Computed values

We ran HSE06@PBE on HfGeSi2O8 in I-4m2 and found that its theoretical band gap is 3.27 eV. We ran hybrid DFT (HSE06) on VTiNb2S8 in Cm (+2% biaxial strain in the (001) plane) and found that its net magnetic moment is 0.17 μB per atom. When gallium(II) sulfide in R-3m is calculated with DFT-LDA, the hole mass (harmonic mean over directions) is 0.359 m_e. When MnTiLa2S6 in Fm-3m is calculated with DFT (PBE) (remark: doubtful: it includes the strain energy of another functional's geometry), the formation energy is -1.42 eV per atom. When Rb4PCl in P-6m2 (on the lattice of Cs4PCl) is calculated with WC (remark: doubtful), the density of states within about 0.2 eV of the Fermi level is 0.061 states/eV per atom. We ran DFT (PBE) on Li2TaNbO6 in R-3 and found that its volume is 10.9 Å³ per atom. When ZnSiN2 in P-6m2 is calculated with PBE+D3(BJ), the volume is 11.5 Å³ per atom. When a sheet of manganese(II) iodide (on the lattice of CrI2) is calculated with hybrid DFT (HSE06), the electron affinity is 3.20 eV. We ran DFT (PBE) on Zn2CdO3 in Cmc21 (+1% biaxial strain in the (001) plane) and found that its volume is 13.9 Å³ per atom. Measurements on ZrO2 (P21/c) find a volume of 11.74 Å³/atom (diffraction). We ran PET-MAD-S 1.6+D3(BJ) (machine-learned potential) on anatase-type zirconia and found that its volume is 14.3 Å³ per atom. When AlInSb2 in R3m is calculated with PBEsol+SOC, the theoretical band gap is 0.00 eV. We ran DFT (PBE) on AuTe2I in Pmma (-1% biaxial strain in the (001) plane) (remark: doubtful) and found that its density of states within about 0.2 eV of the Fermi level is 0.151 states/eV per atom. We ran DFT (PBE) on PbSi2 in C2/m and found that its density of states within about 0.2 eV of the Fermi level is 0.094 states/eV per atom. We ran DFT (PBEsol) on In3Ga2Al2As7 in R3m (+1% biaxial strain in the (0001) plane, other dimensions held) and found that its energy relative to the unstrained cell is 2.212 meV/atom and its mean in-plane stress, positive in tension is 1.448 GPa. When SnTiSi2O8 in C2 is calculated with MACE-MPA-0+D3(BJ) (machine-learned potential), the lowest optical phonon at the zone centre (negative if imaginary) is 52.04 cm⁻¹. When Ga2Zn3O6 in R3m is calculated with DFT (PBE) (remark: without LO-TO splitting), the highest zone-center phonon frequency is 618 cm⁻¹. We ran revTPSS on WMoN2 in P-6m2 and found that its theoretical band gap is 0.00 eV. We ran PBE0 on Ta2VNbO10 in Amm2 (at 20 GPa) and found that its theoretical smallest direct gap is 4.058 eV. We ran revTPSS on Cd5S3Se2 in R3m (+1% biaxial strain in the (0001) plane) and found that its theoretical smallest direct gap is 0.877 eV. When Ru2NbTa in P4/mmm (-2.4% biaxial strain in the (001) plane) is calculated with DFT (PBE) (remark: doubtful), the energy relative to the unstrained cell is 16.80 meV/atom. Experiment gives HfTaC2 (alloy, Fm-3m) a Young's modulus of 549 GPa (95.7% dense). We ran PET-OMAD-S (machine-learned potential) on HfTaC2 in R3m and found that its shear modulus (Hill average) is 60.26 GPa, its Young's modulus (Hill average) is 163.4 GPa, its elastic constant C11 is 278.9 GPa, its elastic constant C12 is 149.9 GPa, its elastic constant C13 is 139.7 GPa and its elastic constant C33 is 288.9 GPa. We ran DFT (PBEsol) on CoCa2O2Cl2 in I4/mmm and found that its formation energy is -2.10 eV per atom. When HfZrGe2O8 in I-4 is calculated with MACE-MPA-0+D3(BJ) (machine-learned potential), the elastic constant C44 is 77.61 GPa, the Poisson's ratio (Hill average) is 0.312, the longitudinal speed of sound in a polycrystal is 6.964 km/s, the transverse speed of sound in a polycrystal is 3.641 km/s and the elastic Debye temperature is 553.0 K. We ran PET-OMAD-S (machine-learned potential) on Ca3AsPO8 in R3m (+1% uniaxial strain along [11-20]) and found that its energy relative to the unstrained cell is 0.048 meV/atom and its uniaxial stress, positive in tension is 0.746 GPa.